Crystal & Symmetry & System & Method & Result & expt. \\
\hline
tetragonal Ru4AlGe3 & P4/mmm, No. 123 & (103)-oriented surface & DFT (r2SCAN) & work function Φ 4.59 eV & - \\
rhombohedral CuTaO3 & R-3c, No. 167 & temperature: 300 & hybrid DFT (HSE06) & largest eigenvalue of the κl tensor at 300 K (HSE06 + BTE) 6.30 W/mK; direction-averaged LTC in the isotopically pure limit at 300 K (phonon BTE at the HSE06 level) 5.69 W/mK; relative contribution of four-phonon processes to the scattering of heat-carrying modes at 300 K, from the Boltzmann transport equation with HSE06 17.9 %; HSE06 BTE mean free path Λ50 at 50% thermal conductivity accumulation at 300 K 10.4 nm; HSE06 lattice thermal conductivity in the a direction at 300 K from the phonon BTE 5.36 W/mK; phononic thermal conductivity κph parallel to the crystallographic b axis at 300 K from the BTE at the HSE06 level 5.36 W/mK & - \\
monoclinic ZrTa2S6 & C2/m, No. 12 & - & r2SCAN+rVV10 & atomic volume 20.4 Å³/atom & - \\
Gd2Mn2Ni5Cu3 & Cmcm & - & DFT (PBEsol) & ρel-ph (T = 300 K, lowest-resistivity direction) 23.74 micro-ohm cm; mean spin polarisation of the phonon-limited current -77 %; magnitude of the mean spin polarization P of the phonon-limited conductivity 77 %; maximum current spin polarization in any direction (electron–phonon scattering only) 83 % & - \\
tetragonal Ca8FeGe & P4/nmm, No. 129 & (001)-oriented surface & DFT (r2SCAN) & E_surf 0.45 J/m2 & - \\
KBaHgSbO6 & F-43m & - & r2SCAN+rVV10 & formation enthalpy -1.47 eV per atom & - \\
CuO & Pm-3m & - & r2SCAN+U & atomic volume 9.9 Å³/atom & CuO (C2/c): volume = 10.11 Å³/atom (diffraction) \\
orthorhombic SrBi4Nb2O11Te & Pmc2_1, No. 26 & - & DFT (r2SCAN) & formation enthalpy -2.08 eV per atom & - \\
A15 Nb3Ga & - & - & DFT (PBEsol) & crystallographic density Dx 8.61 g cm⁻³; decomposition energy ΔEd (compound minus competing phases) 44 meV per atom; total DOS at the Fermi energy 1.64 per eV per atom & - \\
triclinic Ga3Rh5O12 & P1, No. 1 & - & hybrid DFT (HSE06) & computed Eg (direct) 3.00 eV & - \\
orthorhombic CdSc2O4 & Pnma, No. 62 & - & DFT (r2SCAN) & bulk elastic modulus 165 GPa & - \\
Nb2In7N & P-3m1 & - & DFT (r2SCAN) & crystallographic density Dx 7.64 g cm⁻³; decomposition energy ΔEd (compound minus competing phases) 64 meV per atom; cohesive energy per atom 3.70 eV per atom; total DOS at the Fermi energy 0.43 per eV per atom & - \\
rhombohedral SrPa2B2O8 & R-3m, No. 166 & - & r2SCAN+rVV10 & lowest optical phonon frequency -44 cm^-1 & - \\
rhombohedral zirconium selenite & R-3, No. 148 & (0001)-oriented surface & r2SCAN+rVV10 & ionization potential 6.05 eV & - \\
Be2VBO6 & C2 & temperature: 300, grain: 20, mass of: B, mass: 27.0 & Boltzmann equation in the hybrid HSE06, with B's mass set to 27 & direction-averaged lattice thermal conductivity κ_lat at 300 K from the HSE06 phonon BTE with one element's atomic mass altered 21.72 W/mK; largest eigenvalue of the κl tensor at 300 K (Peierls–Boltzmann equation, HSE06, mass of one species rescaled) 24.66 W/mK; smallest eigenvalue of κ_lat (HSE06, phonon BTE, T = 300 K, one element's mass altered) 17.51 W/mK; phonon thermal conductivity anisotropy (highest/lowest direction) at 300 K from the Boltzmann equation in HSE06, with mass substitution on one element 1.41; mean lattice thermal conductivity κl at 300 K from HSE06 Boltzmann transport, with all elements monoisotopic and one assigned a different mass 21.90 W/mK; HSE06-BTE average phonon linewidth normalized by frequency at 300 K with mass substitution on one element 1.00 % & - \\
hexagonal Sc2BeB3 & P6/mmm, No. 191 & - & DFT (r2SCAN) & shear modulus of elasticity 145 GPa; elastic modulus 334 GPa & - \\
BaHo2PdO5 & Pnma & - & DFT (r2SCAN) & shear modulus of elasticity 61.8 GPa; elastic modulus 159 GPa & - \\
tetragonal NbMn2Co4Al & P4/mmm, No. 123 & - & DFT (PBEsol) & ρel-ph (T = 300 K, lowest-resistivity direction) 20.75 micro-ohm cm & - \\
monoclinic Ga4N3 & C2/m, No. 12 & - & hybrid DFT (HSE06) & computed Eg 1.58 eV & - \\
cubic ThIr3B & Pm-3m, No. 221 & (111)-oriented surface & DFT (r2SCAN) & work function Φ 3.99 eV & - \\
rhombohedral Na2SnGeI3Br3 & R3, No. 146 & (0001)-oriented surface, same facet, different termination & r2SCAN+rVV10 & E_surf 0.17 J/m2 & - \\
tetragonal TiV2Cu & P4/nmm, No. 129 & - & DFT (r2SCAN) & bulk elastic modulus 129 GPa & - \\
orthorhombic CaGaB2O5(OH) & Pna2_1, No. 33 & - & DFT (r2SCAN) & bulk elastic modulus 90 GPa & - \\
LaBiTh2O4 & P4/mmm & temperature: 300 & DFT (r2SCAN) & κph ∥ c (300 K, BTE, r2SCAN) 3.16 W/mK & - \\